Calculated properties

[GGA-PBEsol] HfMoP2 in #44, (010) face, 5.1-Å-thick slab: density of states at the Fermi level = 0.788 states/eV per atom
[r²SCAN+D3(BJ)] WMoS2Te2 in #8, freestanding sheet, 2-layer-thick film: mean electron effective mass = 0.47 m_e
[GGA-PBE] zincblende CaS: lattice constant a = 6.308 Å
[SevenNet-l3i5 (machine-learned potential)] Zn4SSeTe2 in P3m1: lowest optical phonon at the zone centre (negative if imaginary) = 33.10 cm⁻¹
[r²SCAN] Hf5ZrN6 in C2/m, (100) surface, 20.3 Å film: work function = 2.13 eV
[r²SCAN+D4] α-Al2O3 in R-3c, (0001) surface, 8.7 Å film: theoretical band gap = 5.51 eV; vs measured: bulk Al2O3 (α, R-3c): band gap 8.8 eV (300 K)
[LDA] Co2NiSi6 in #164, (11-20) face, 5.7-Å-thick slab: work function = 4.92 eV
[GLLB-SC] beta-GaAlO3, (100) face, 11.9-Å-thick slab: theoretical smallest direct gap = 5.901 eV; vs measured: GaAlO3 (alloy, R-3c): band gap 6.45 eV (film, XPS energy-loss onset)
[GGA-PBE] Cd3Hg2Te5 in Cm: lattice constant a = 8.132 Å, lattice constant b = 4.696 Å, lattice constant c = 19.34 Å
[PBE+D3(BJ)] TaMoS2Se2 in #187, Cl on the S site, 1 in every 8, with -3% equibiaxial strain parallel to (0001) in the ordered crystal's frame: lattice constant a = 3.186 Å, lattice constant c = 12.39 Å, mean distance from the doped site to its 3 nearest neighbours = 2.482 Å, change in volume per atom = -0.736 %
[AM05] Bi2Se in #164, neutral vacancy on the Bi sublattice (site 2 of 4), 36-atom cell, Se-rich growth conditions (remark: doubtful: it includes the strain energy of another functional's geometry): formation energy = 1.04 eV
[GGA-PBEsol] RuCuAl4 in #97, (100) face, 5.9-Å-thick slab: surface energy = 1.87 J/m2
[GGA-PBE] LiBiO3 in #167: theoretical band gap = 0.55 eV; vs measured: LiBiO3 (Pccn): optical gap 1.7 eV (diffuse reflectance)
[r²SCAN+D3(BJ)] Al4SbAs3 in P-43m: mean electron effective mass = 0.21 m_e
[GGA-PBEsol] Bi2O2S in #139, P on the O site, 1 of 10 replaced: lattice constant a = 3.894 Å, lattice constant c = 12.05 Å, mean distance from the doped site to its 4 nearest neighbours = 2.587 Å, change in volume per atom = 4.806 %
[PET-OMAD-S (machine-learned potential)] In2GaP2Sb in #156: formation energy = -0.12 eV/atom
[r²SCAN] Fe3Co2Al in #123, (110) face, 3.9-Å-thick slab: density of states within about 0.2 eV of the Fermi level = 0.601 states/eV per atom, spin polarisation near the Fermi level = -52.47 %, largest spin moment on one atom = 2.999 μB
[HSE06@PBE] chalcopyrite MgSnAs2 in #122, (110) face, 8.7-Å-thick slab: electron affinity = 4.09 eV
[r²SCAN] RuNiAl2, (110)-oriented film, thickness ≈ 10 Å, Ge substituted for the outermost Al: density of states within about 0.2 eV of the Fermi level = 0.316 states/eV per atom
[GGA-PBEsol] ordered AlP0.5As0.5 in #160: theoretical smallest direct gap = 2.124 eV
[AM05] ordered RuGe0.5Si0.5 in #4 (remark: doubtful: the gap is so narrow that the bands may be crossed or inverted): theoretical smallest direct gap = 0.272 eV; vs measured: RuGe0.5Si0.5 (alloy, P213): band gap 0.2 eV (electrical transport)
[GGA-PBEsol] NbAs in I41md, (100) surface, 8.6 Å film: work function = 4.67 eV
[GGA-PBE] 2H-LiNbS2, (11-20) face, 6.7-Å-thick slab: electron affinity = 3.92 eV
[GGA-PBE] Y2ScInN4 in #160, at a (0001) biaxial strain of -3.6%: theoretical widest gap near the Fermi level = 0.541 eV, theoretical gap between filled and empty levels = 0.541 eV